First-principles data

corundum-type In2O3 (R-3c) was studied in DFT (PBEsol), where its volume equals 12.8 Å³/atom. Experiment gives In2O3 (R-3c) a volume of 12.61 Å³/atom (diffraction). Be2SeS (P-4m2, #115) was studied in DFT (PBE), where its volume equals 15.9 Å³/atom. Ga2Al4SbPAs4 (C222, #21) was studied in PBE+D3(BJ), where its volume equals 23.4 Å³/atom. Within PET-OMAD-S (machine-learned potential), BeGeAs2 (R3m, #160) is found to have a volume of 19.6 Å³/atom. BiSbS3 (Cm, #8) was studied in PET-OMAD-S+D3(BJ) (machine-learned potential), where its volume equals 22.3 Å³/atom. ScRu (R-3m, #166) was studied in PET-MAD-S 1.6 (machine-learned potential), where its volume equals 16.3 Å³/atom. When ScRu (Pm-3m) is measured, the volume is 16.43 Å³/atom (diffraction). Ga4As3Sb (Cm, #8) was studied in DFT (PBEsol), where its volume equals 24.4 Å³/atom. Cd3HgTe4 (P-43m, #215) was studied in SevenNet-l3i5+D3(BJ) (machine-learned potential), where its volume equals 34.9 Å³/atom. Zr3CN2 (Immm) was studied in DFT (PBE), where its volume equals 12.5 Å³/atom. Within DFT (PBE), InGaAl2O6 (Cm, #8) is found to have a volume of 11.3 Å³/atom. Within DFT (PBEsol), Cd6Te3S2Se (Cm, #8) is found to have a volume of 29.8 Å³/atom. Hf6CN5 (C2/m, #12) was studied in PET-MAD-S 1.6 (machine-learned potential), where its volume equals 11.8 Å³/atom.